## Ba2Al (C2/m)
PET-MAD-S 1.6 (machine-learned potential) results
bulk modulus: 15 GPa

## rhombohedral Pt2HfS6 (R-3, No. 148)
PET-OMAD-S+D3(BJ) (machine-learned potential) results
remark: doubtful: it relaxed to a cell whose proportions differ from the given one's by over 8%
G_Hill: 25.33 GPa
Young's modulus (Voigt–Reuss–Hill average): 65.31 GPa
single-crystal elastic constant C11: 128.7 GPa
single-crystal elastic constant C12: 53.32 GPa
single-crystal elastic constant C13: 36.40 GPa
single-crystal elastic constant C33: 42.61 GPa

## Cs3RbBr4F4 (Amm2)
DFT (r2SCAN) results
formation energy per atom: -2.02 eV atom⁻¹

## orthorhombic In4NP2As (Pmm2, No. 25), Te-on-P substitution, 1 in 8
DFT (r2SCAN) results
D(E) averaged from about 0.4 eV below to about 0.4 eV above EF: 0.102 states/eV per atom

## hexagonal AgLiC2(11-20) surface (P-6m2, No. 187), 9.4 Å film
hybrid DFT (HSE06) results
ionization energy: 6.66 eV

## rhombohedral Co12CeB6 (R-3m, No. 166), neutral B on the Co site (3-fold site), 38-atom cell, from the pure elements
DFT-PBEsol results
defect formation energy: 1.07 eV

## Al4NP3 (R3m), Si substituting for P (site 3 of 3), 1 in 12
DFT-PBEsol results
substitution energy: 2.39 eV

## monoclinic PbCaBa2Se4 (P2/m, No. 10)
DFT (r2SCAN) results
mean interatomic distance between barium and its 6 nearest neighbouring atoms: 3.267 Å

## cubic Fe4MoMg (F-43m, No. 216)
DFT-PBEsol results
remark: doubtful
D(E) averaged from about 0.4 eV below to about 0.4 eV above EF: 0.995 states/eV per atom
spin polarisation of the electronic states near the Fermi level: -6.92 %
maximum spin magnetic moment on a single atom: 1.611 μB

## cubic NiRuY2(110) surface (Fm-3m, No. 225), 7.1 Å film
HSEsol results
remark: doubtful: it includes the strain energy of another functional's geometry
surface energy σ: 1.58 J m-2

## tetragonal HfCo2Si2 (I4/mmm, No. 139), Bi-on-Si substitution, 1 in 10
DFT-PBEsol results
substitution energy: 4.05 eV

## orthorhombic Zn2CdSTe2 (C222, No. 21), Bi-on-Te substitution, 12.5% Bi
DFT (r2SCAN) results
unit-cell parameter a: 4.238 Å
length of lattice vector b: 7.121 Å
c lattice constant: 9.870 Å
average nearest-neighbor distance at the 4-coordinate dopant site: 2.776 Å
volume change per atom: 0.404 %

## monoclinic Zn2Hg2STe3 (Cm, No. 8), Cd-on-Zn substitution (next to 4 Te), 1 in 8
MACE-MPA-0 (machine-learned potential) results
substitution energy: 0.18 eV

## triclinic Sn3Si4C3 (P1, No. 1), neutral O at an interstitial site, 30-atom cell
HSE12s results
D(E) averaged from about 0.4 eV below to about 0.4 eV above EF: 0.129 states/eV per atom

## trigonal BiSc2Ba3O9 (P-3m1, No. 164), Sr-on-Ba substitution (site 2 of 2), 1 in 6
hybrid DFT (HSE06) results
remark: doubtful
substitution energy: 0.18 eV

## rhombohedral AlYCO (R-3m, No. 166)
HSEsol results
calculated smallest valence-to-conduction band gap at the same k-point: 1.915 eV

## β-gallium monoselenide
HLE17 results
calculated largest Eg near the Fermi energy: 1.467 eV
calculated E_gap (HOMO-LUMO): 1.467 eV
expt.: band gap = 2.0 eV

## tetragonal CuBS2 (I-42d, No. 122), Se-on-Cu substitution, 1 in 8
PET-OMat-S (machine-learned potential) results
substitution energy: 3.53 eV

## NbVMn2 (P4/mmm), Mg substituting for Mn, 12.5% Mg
hybrid DFT (HSE06) results
D(E) averaged from about 0.4 eV below to about 0.4 eV above EF: 0.373 states/eV per atom

## Sc4TiAs5 (I4/m), neutral As vacancy (next to 5 Sc and 1 Ti), 40-atom cell
DFT-PBEsol results
D(E) averaged from about 0.4 eV below to about 0.4 eV above EF: 0.379 states/eV per atom

## rhombohedral NiO (nickelous oxide) (R-3m, No. 166), vanadium-on-Ni substitution, 1 in 26
hybrid DFT (HSE06) results
calculated largest Eg near the Fermi energy: 2.420 eV
calculated E_gap (HOMO-LUMO): 2.052 eV
net magnetic moment of the simulation cell (spin only): 1 μB
maximum spin magnetic moment on a single atom: 2.391 μB
expt.: undoped NiO (R-3m): band gap = 4.0 eV (powder, O K-edge x-ray emission and absorption)

## orthorhombic PbO2 (plumbic oxide) (Pnma, No. 62)
LDA (VWN) results
D(E) averaged from about 0.4 eV below to about 0.4 eV above EF: 0.559 states/eV per atom

## Ta2Cr (I4/mmm), (001) surface, 9.7 Å film
OFR2 results
remark: doubtful: it includes the strain energy of another functional's geometry
surface energy σ: 2.67 J m-2

## tetragonal ZnTa8 (I4/mmm, No. 139)
DFT-PBEsol results
single-crystal elastic constant C33: 265.7 GPa
single-crystal elastic constant C44: 80.54 GPa
Voigt-Reuss-Hill Poisson ratio ν_VRH: 0.384